PET-OMat-S (machine-learned potential) gives NiAs-type CrSb a volume per atom of 20.5 Å³ per atom. In experiments on it, the volume is 19.88 Å³/atom (diffraction). r2SCAN gives AlIn2Sc2N5 (#12) a lattice constant a of 10.59 Å, a b lattice parameter of 3.184 Å and a length of lattice vector c of 7.773 Å.